First-principles data

DFT (PBEsol) gives Co5CuAl4 (P4/mmm) a DOS near EF (about ±0.2 eV) of 0.732 states/eV per atom. DFT-LDA predicts that TlGeTe₃ (P2₁/m) (at 1.5 GPa) (remark: doubtful: the cells may differ in a second way, such as a distortion that only some of them made, so their differences needn't come from the stated change) has a DOS near EF (about ±0.2 eV) of 0.424 states/eV per atom. PBEsol+DMFT predicts that CrGa₂As₂ (Ibam) has a highest long-lived on-site d-electron moment in the paramagnetic (PM) phase of 1.924 μB and a max. d-shell μ_inst of 2.586 μB. vdW-DF3-opt2 predicts that MgTaRuAu (F4̄3m) has an E_f of -0.12 eV/atom. DFT (PBEsol) gives CuCoP₂O₇ (C2) a magnetic moment of 0.36 μ_B/atom. PET-OMat-S (machine-learned potential) predicts that Pt₅Ge (Cmmm) has a lowest zone-centre optic mode frequency (negative when imaginary) of 30.68 1/cm. DFT (PBE) predicts that Pr₂Cr₁₂P₇ (Pm) has a cell length a of 9.531 Å, a b lattice parameter of 3.704 Å, a c of 9.543 Å and a β angle of the conventional unit cell of 119.8 deg. DFT (PBEsol) gives Zr₂TiCo₃Cu₆ (Fmmm) (+0.8% biaxial strain in the (001) plane) a DOS near EF (about ±0.4 eV) of 0.380 states/eV per atom, an E_strain of 1.234 meV/atom and an average in-plane normal stress (+ tensile, − compressive) of 1.948 GPa. DFT (PBEsol) gives magnesium metavanadate (C2/m) a static dielectric constant κ of 11.6. DFT (PBEsol) predicts that Ru5NiCu4 (P3m1) has a theoretical electronic band gap of 0.00 eV. DFT (PBEsol) predicts that Hg₆S₅Te (R3) has a cell volume per atom of 26.9 Å3/atom. GW (G0W0 from r2SCAN) predicts that KAlSe₂ (I4̄2d) (at 6 GPa) has a theoretical electronic band gap of 4.51 eV. rev-vdW-DF2 gives HfZrCu₂Ga₂ (P3̄m1) (remark: doubtful: it includes the strain energy of another functional's geometry) a ΔE relative to the P6̄m2 ordered structure (50% unlike pairs) of -2.979 meV/atom. r2SCAN meta-GGA predicts that Au₆Sn₅ (C2/c) (+0.75% biaxial strain in the (001) plane) has a DOS near EF (about ±0.4 eV) of 0.371 states/eV per atom, an E_strain of 0.952 meV/atom and an average in-plane normal stress (+ tensile, − compressive) of -0.143 GPa. DFT (PBEsol) predicts that GeHfO₃ (Pm3̄m) (at 6 GPa) has a CBM effective mass of 0.27 m_e. DFT (PBEsol) gives Sr₃PbO₄ (Pm3̄m) (remark: without LO-TO splitting) a maximum zone-center phonon frequency (no LO-TO splitting) of 280 1/cm. r2SCAN meta-GGA gives V₂MoO₈ (P1) (Cm order) a cell volume per atom of 12.9 Å3/atom. In experiments on V2MoO8 (Cmm2), the volume is 13.18 Å³/atom (diffraction). r2SCAN meta-GGA gives IrCu₁₅ (P6̄m2) an incompressibility of 172 GPa. GAM predicts that HgAl₂Po₄ (I4̄) (+1% biaxial strain in the (001) plane) has an E_strain of 0.455 meV/atom and an average in-plane normal stress (+ tensile, − compressive) of 0.242 GPa. HSEsol gives LiYbSe₂ (R3̄m) a cell volume per atom of 21.4 Å3/atom. DFT (PBEsol) predicts that Ru₂CoPt₄Cu (P4/mmm) (-1% biaxial strain in the (001) plane) (remark: doubtful) has a MAE per atom (> 0 for easy axis) of -0.150 meV/atom. DFT-LDA predicts that MnP-type zirconium monotelluride (Pnma) (+3% shear strain between [010] and [001]) has a DOS near EF (about ±0.2 eV) of 0.441 states/eV per atom. r2SCAN meta-GGA predicts that BeCu2HfTe4 (I-4) has a cell volume per atom of 27.0 Å3/atom. HSE06 hybrid DFT gives B11 TiAg (P4/nmm) (+1.6% uniaxial strain along [110], other dimensions held) a theoretical electronic band gap of 0.00 eV.